Computed values

(010)-oriented monoclinic caustic soda surface [P21/m], thickness t = 6.7 Å; r2SCAN+D4; electron affinity 1.1 eV
C3HfTa2 [P-3m1], N substituting for C (next to 3 Hf and 3 Ta), 1 out of 12; DFT-PBE; density of states within about 0.4 eV of the Fermi level 0.282 states/eV per atom
ordered Mg0.25Zn0.75S0.5Se0.5 [Amm2], neutral S monovacancy, 32-atom host supercell, chemical potentials taken from the elemental phases; DFT-PBEsol; formation energy 3.7 eV
W2AlN [P63/mmc], C substituting for N, 1 in 8; DFT-PBE; substitution energy 0.3 eV
(001)-oriented B20 AlPt surface [P213], thickness t = 9.7 Å; DFT-r2SCAN; work function 4.5 eV
ferroelectric lithium metatantalate, neutral antisite Li on the Ta sublattice, periodic cell with 40 atoms; mBJ; computed widest gap near the Fermi level 4.574 eV; computed gap between filled and empty levels 0.000 eV [experimental value: undoped LiTaO3 (R3c): band gap = 4.8 eV]
211 MAX phase AlCNb2; DFT-PBEsol; lattice constant a 3.089 Å; lattice constant c 13.84 Å [experimental value: a = 3.107, c = 13.888 Å (X-ray diffraction)]
(110)-oriented ordered GaP0.5Sb0.5 surface [Pmn21], thickness t = 10.7 Å; RPBE (remark: doubtful: it includes the strain energy of another functional's geometry); surface energy 0.3 J/m2
hexagonal WSi2 [P6222]; DFT-HSE06; computed widest gap near the Fermi level 0.450 eV; computed gap between filled and empty levels 0.450 eV [experimental value: WSi2 (hexagonal, P6222): band gap = 0.4 eV (film, from temperature dependence of resistivity, resistivity versus temperature)]
BrCl8Cs3P2 [C2/m]; HSE06@PBE; computed band gap 2.9 eV
Hf2Ta3Nb3C8 [Cm]; PET-OMat-S (machine-learned potential); bulk modulus 279 GPa
ordered Ba0.5Sr0.5TiO3 [Cm]; DFT-r2SCAN; computed widest gap near the Fermi level 2.533 eV; computed gap between filled and empty levels 2.533 eV [experimental value: Ba0.5Sr0.5TiO3 (alloy, Pm-3m): optical gap = 3.96 eV (film)]
Al4As6GaIn2P [Cm]; GFN1-xTB (tight binding); shear modulus (Hill average) 23.11 GPa; Young's modulus (Hill average) 61.85 GPa; highest zone-centre vibration of the computed cell 418.3 cm⁻¹
AsBrCuZn [R3m], two-dimensional crystal, 1 layer thick; DFT (LDA); density of states within about 0.2 eV of the Fermi level 0.249 states/eV per atom
CoCu [P-6m2], (11-20) surface, 6.1 Å film; DFT-PBEsol; surface energy 2.3 J/m2
AlIn2P3 [P-3m1], Ge substituting for Al, 1 out of 4; vdW-DF-C09; density of states within about 0.4 eV of the Fermi level 0.407 states/eV per atom